At the PET-OMAD-S (machine-learned potential) level, WReO6 (Cmmm) shows a bulk modulus of 183 GPa.
At the PBE+U level, Ruddlesden–Popper Gd2Ti2O5S2 shows a formation energy from the elements of -3.28 eV per atom.
According to GGA-PBEsol, ordered Sn0.5Ge0.5 (C2/m, no. 12) ((001) in-plane biaxial strain of +2.25%, no out-of-plane cell relaxation) (remark: without LO-TO splitting) has a top zone-centre optical mode of 153 cm-1.
According to GGA-PBE, GeSiN2O (Cm) (+1.5% uniaxial strain along [010]) has an a-axis lattice constant of 5.645 Å, a b-axis length of 9.305 Å, a c-axis lattice parameter of 5.024 Å, a mass density of 3.643 g/cm^3, an average nearest-neighbor distance of 1.725 Å and a distance from silicon to the closest atom in its first coordination shell of 1.653 Å.
According to GGA-PBEsol, Fe2CoNi (Pmmm, no. 47) has a magnetic moment per atom of 1.36 μB/atom.
According to revTPSS, NbBGe2 (R3m) (remark: doubtful: it includes the strain energy of another functional's geometry) has a formation energy from the elements of 0.06 eV per atom.
According to GGA-PBEsol, ordered Sc0.5In0.5N (C2/m, no. 12) ((001)-plane biaxial strain: +1.6%) has a directionally averaged hole effective mass (harmonic mean) of 0.544 m_e, an elastic strain energy of 7.246 meV atom⁻¹ and an average in-plane stress (tensile positive) of 6.143 GPa.
According to r²SCAN, Li3CaMnAs3 (R-3, no. 148) has a magnetic moment per atom of 0.00 μB/atom.
At the GGA-PBE level, BaCaYNbO6 (F-43m, no. 216) shows a volume per atom of 15.0 Å^3/atom.
According to HSE, InAlPSb (R3m, no. 160) ((0001)-plane biaxial strain: +2%) has a theoretical band gap of 0.53 eV.
According to PET-MAD-S 1.6 (machine-learned potential), 1T-WTe2 (P-3m1) (remark: doubtful: it includes the strain energy of another functional's geometry) has an energy relative to the 2H phase of 185.5 meV atom⁻¹.
At the rev-vdW-DF2 level, CuSn3O4 (P4mm) shows a volume per atom of 16.7 Å^3/atom.
At the GGA-PBE level, NaSbTe2 (R-3m, no. 166) (same cell size and shape as AgSbTe2) shows a theoretical lowest direct bandgap of 0.767 eV. As measured, unstrained NaSbTe2 (alloy, Fm-3m) has a band gap of 0.47 eV.
At the r²SCAN level, Hf3MoTi2N6 (C2/m, no. 12) shows a theoretical band gap of 0.00 eV.
At the GGA-PBEsol level, C16 Zr2Ni ((001) in-plane biaxial strain of +3%, no out-of-plane cell relaxation) shows an average DOS within approximately ±0.2 eV of the Fermi level of 1.234 states/eV per atom.
At the GGA-PBEsol level, α-Si3N4 (P31c, no. 159) ((0001)-plane biaxial strain: +1%) (remark: doubtful) shows a directionally averaged hole effective mass (harmonic mean) of 1.329 m_e.